Simulation summary

[r2SCAN+D3(BJ)] C₉H₇N₅ [P1̄], at 4.5 GPa: volume = 8 Å³/atom; vs measured: C9H7N5 (P-1) at ambient pressure: volume 10.68 Å³/atom (293 K, diffraction)
[PBEsol] InAg₂BS₄ [I4̄]: energy of formation = -0.4 eV/atom
[LDA] C₁₀H₄I₂N₄S₄ [P2₁/c]: hole mass (harmonic mean over directions) = 0.869 m_e
[MACE-MPA-0 (machine-learned potential)] InAg₆V [P4/mmm] (remark: not the ground state): energy of formation = 0.2 eV/atom
[BEEF-vdW] Co₂Pd₃ [Cmmm]: net moment = 0.9 μB/atom
[r2SCAN] Ga₂Se₂Te [I4₁md], biaxial ε∥ = -0.75%, (001) plane (remark: doubtful): mean electron mass = 0.39 m_e
[SevenNet-0 (machine-learned potential)] Cu₄MgP₂ [R3̄m], +2% axial strain in the [112̄0] direction: energy relative to the unstrained cell = 0.577 meV/atom, uniaxial stress, positive in tension = 0.824 GPa
[PET-MAD-S 1.6 (machine-learned potential)] Al₃CuAg₂ [P3m1]: energy of formation = 0.0 eV/atom
[PBEsol] strontium manganite [R3̄c] (remark: not the ground state): elastic constant C13 = 110.1 GPa, elastic constant C33 = 332.7 GPa, elastic constant C44 = 92.69 GPa, largest spin moment on one atom = 2.458 μB, Poisson's ratio (Hill average) = 0.329, longitudinal speed of sound in a polycrystal = 6.949 km/s; vs measured: SrMnO3 (cubic, Pm-3m): ordered moment 2.6 μB (for Mn, 77 K)
[revTPSS] manganese selenate [Cmcm], biaxial ε∥ = -1.5%, (001) plane: net moment = 0.8 μB/atom
[PBEsol] Mg₂BaSi₂O₇ [C2/c], biaxial ε∥ = +3%, (001) plane (remark: without LO-TO splitting): top optical phonon = 1014 cm-1
[PBEsol] FePtCo₄ [Pmm2]: volume = 11 Å³/atom